compound & symmetry & method & volume [Å³ per atom] & experimental value \\
\hline
Cs2UO4 & I4/mmm & r2SCAN+D3(BJ)-ATM & 20.5 & - \\
AgAlSe$_2$ & Fdd2 & PET-OMat-S (machine-learned potential) & 25.3 & AgAlSe2 (I-42d): volume = 23.83 Å³/atom (diffraction) \\
Hf$_6$Ga$_2$N & P$\bar{3}$m1 & DFT-PBEsol & 17.7 & - \\
CaP3 & C2/m & DFT-PBEsol & 19.2 & - \\
MgCu$_2$GeSe$_4$ & I$\bar{4}$2m & r2SCAN+D3(BJ) & 22.2 & - \\
SrAg2Bi2 & P4/nmm & DFT-PBEsol & 27.4 & - \\
MnSbTe & P3m1 & rVV10 & 25.5 & - \\
Ga$_2$SiSe & I$\bar{4}$2d & PET-OMat-S (machine-learned potential) & 24.0 & - \\
Mg$_4$Sn$_3$ & Immm & DFT-r2SCAN & 23.3 & - \\
HfZr3O8 & P422 & DFT-HSE06 & 11.0 & - \\
Ta$_2$AuAl & I4/mmm & DFT-PBEsol & 16.5 & - \\
ErCo2Ge2 & I4/mmm & MACE-MPA-0 (machine-learned potential) & 15.7 & - \\
Nb$_4$SeS & Imma & rVV10 & 19.1 & - \\
Ta$_3$Nb$_3$Mo$_2$ & R$\bar{3}$m & HSE12+SOC & 17.2 & - \\
CoPd$_3$ & I4/mmm & MEAM (force field) & 13.6 & - \\
In$_3$Ga$_2$PAs$_4$ & Imm2 & DFT-HSE06 & 25.6 & - \\